[revPBE] C40 NbSi2 [P6222]: lattice parameter along the a axis = 4.829 Å, lattice constant c = 6.632 Å; vs experiment: a = 4.785, c = 6.576 Å (CrSi2 type (C40), X-ray diffraction)
[r²SCAN] ErAu [Pm-3m]: lattice parameter along the a axis = 3.536 Å; vs experiment: a = 3.527 Å (diffraction)
[vdW-DF-cx] Ba6SbB3S12 [P21/c]: lattice parameter along the a axis = 12.793 Å, b lattice parameter = 20.946 Å, lattice constant c = 8.273 Å, lattice parameter β = 101.33 °
[BEEF-vdW] AsK3Se11Ta2 [Cc, No. 9]: lattice parameter along the a axis = 15.278 Å, b lattice parameter = 13.433 Å, lattice constant c = 10.199 Å, lattice parameter β = 99.70 °
[BEEF-vdW] IrSn2 [Fm-3m]: lattice parameter along the a axis = 6.470 Å; vs experiment: a = 6.34 Å (cF12)
[r²SCAN] galaxite (manganese aluminate): lattice parameter along the a axis = 8.195 Å; vs experiment: a = 8.26 Å (spinel)
[r²SCANh] La10OSe14 [I41/acd]: lattice parameter along the a axis = 15.992 Å, lattice constant c = 21.138 Å; vs experiment: a = 15.92, c = 21.065 Å (293 K, diffraction)
[r²SCAN] sodium ditungstate (Na2W2O7) [Cmce, No. 64]: lattice parameter along the a axis = 7.214 Å, b lattice parameter = 11.878 Å, lattice constant c = 14.734 Å; vs experiment: a = 7.216, b = 11.899, c = 14.716 Å (diffraction, on the paper's own axes)
[r²SCAN+rVV10] Cs2CuCl4 [Pnma]: lattice parameter along the a axis = 9.673 Å, b lattice parameter = 7.490 Å, lattice constant c = 12.200 Å; vs experiment: a = 9.76, b = 7.609, c = 12.397 Å (diffraction, on the paper's own axes)
[optB86b-vdW] strontium tetraborate (SrB4O7) [Pmn21, No. 31]: lattice parameter along the a axis = 10.733 Å, b lattice parameter = 4.438 Å, lattice constant c = 4.250 Å; vs experiment: a = 10.706, b = 4.431, c = 4.237 Å (diffraction, on the paper's own axes)
[HSEsol] EuGe3Ir [I4mm, No. 107]: lattice parameter along the a axis = 4.401 Å, lattice constant c = 9.948 Å; vs experiment: a = 4.43, c = 10.041 Å (tetragonal BaNiSn3-type, powder XRD)
[GGA-PBEsol] columbite-type calcium metaniobate: lattice parameter along the a axis = 14.952 Å, b lattice parameter = 5.763 Å, lattice constant c = 5.192 Å; vs experiment: a = 14.986, b = 5.748, c = 5.225 Å (powder, X-ray diffraction, on the paper's own axes)